revPBE+D3 run on Rh in Fm-3m finished: elastic tensor component C33 = 467 GPa, elastic tensor component C44 = 218 GPa, elastic tensor component C66 = 218 GPa [expt.: C44 = 184 GPa (single crystal)]
r2SCAN0 run on LuAu2 in I4/mmm finished: lattice parameter a = 3.640 angstrom, c = 8.944 angstrom [expt.: a = 3.623, c = 8.875 Å (MoSi2 type)]
DFT-PBE run on hexagonal Pr3Ga3Ge2O10S3 in P-62c, No. 190 finished: E_form = -2.09 eV atom⁻¹
revPBE run on orthorhombic tungsten telluride (remark: it relaxed far from the starting structure; the same as without the splitting, since it is a metal in revPBE) finished: maximum Gamma-point phonon wavenumber with the LO-TO correction = 232 cm-1
vdW-DF3-opt2 run on tetragonal SrAuSi3 in I4mm, No. 107 finished: E_form = -0.40 eV atom⁻¹
PBE+D3 run on gamma-Si3N4 in Fd-3m finished: calculated E_g = 3.42 eV [expt.: band gap = 5.05 eV (γ, spinel)]
BEEF-vdW run on AgIO3 in Pca21 (remark: it relaxed far from the starting structure) finished: lattice parameter a = 15.577 angstrom, lattice constant b = 7.440 angstrom, c = 6.050 angstrom [expt.: a = 15.17, b = 7.265, c = 5.786 Å (diffraction, on the paper's own axes)]
G0W0 from r2SCAN run on tetragonal SrMg3SiN4 in I41/a, No. 88, on the r2SCAN structure finished: calculated E_g = 4.32 eV [expt.: optical gap = 3.9 eV (tetragonal, UCr4C4-type)]
HSE06+D3 run on InGaO3 II finished: calculated smallest valence-to-conduction band separation at the same k-point = 3.71 eV [expt.: InGaO3 (β-Ga2O3 type, C2/m): band gap = 3.3 eV (approximate)]
PBE0 run on sphalerite zinc(II) selenide finished: E_form = -0.88 eV atom⁻¹ [expt.: formation enthalpy = -38 kcal/mol (298 K)]
BEEF-vdW, with its ensemble's spread run on tetragonal Ta5Ge3 in I4/mcm, No. 140 finished: E_form = -0.33 eV atom⁻¹
r2SCAN0 run on PdTe2 in P-3m1 finished: calculated E_g = 0.00 eV [expt.: band gap = 0 eV (a metal, no gap)]
r2SCAN0 run on NaCl-type strontium monotelluride finished: elastic tensor component C33 = 84.3 GPa, elastic tensor component C44 = 16.9 GPa, elastic tensor component C66 = 16.9 GPa
DFT-r2SCAN run on ZrI3 in Pmmn finished: E_form = -1.13 eV atom⁻¹ [expt.: ZrI3 (phase not stated): formation enthalpy = -397.48 kJ/mol, or -1.0299 eV/atom (298 K)]
DFT-HSE06 run on orthorhombic silver pyrovanadate in Pbca, No. 61 (remark: it relaxed far from the starting structure) finished: volume per atom = 15.9 Å³ per atom
rev-vdW-DF2 run on tetragonal potassium dioxide finished: E_form = -1.00 eV atom⁻¹ [expt.: formation enthalpy = -283 kJ/mol (298 K)]
revPBE run on CeAl2 in Fd-3m finished: E_form = -0.47 eV atom⁻¹ [expt.: formation enthalpy = -175.73 kJ/mol (298 K)]
revPBE run on SmCrO3 in Pnma finished: volume per atom = 11.7 Å³ per atom [expt.: SmCrO3 (Pm-3m): volume = 11.50 Å³/atom (diffraction)]
r2SCANh run on chalcopyrite cadmium germanium diphosphide finished: calculated smallest valence-to-conduction band separation at the same k-point = 1.79 eV [expt.: band gap = 1.72 eV]
LAK run on hafnium tin carbide MAX phase finished: B_0 = 144 GPa [expt.: bulk modulus = 169 GPa (MAX phase)]
DFT-r2SCAN run on YFe3 in R-3m finished: magnetic moment = 1.63 μB per atom [expt.: saturation moment per atom = 1.25 μB]
PBE0 run on δ′-LiAl3 in Pm-3m, No. 221 finished: isotropic shear modulus = 40.9 GPa, isotropic Young's modulus = 102 GPa, isotropic Poisson ratio ν = 0.253, elastic tensor component C11 = 151 GPa, elastic tensor component C12 = 28.3 GPa, elastic tensor component C13 = 28.3 GPa
revPBE run on CeS in Fm-3m finished: lattice parameter a = 5.740 angstrom [expt.: a = 5.79 Å (cubic)]
DFT-PBEsol run on tetragonal lanthanum tetraboride in P4/mbm, No. 127 finished: volume per atom = 11.0 Å³ per atom [expt.: volume = 11.21 Å³/atom (diffraction)]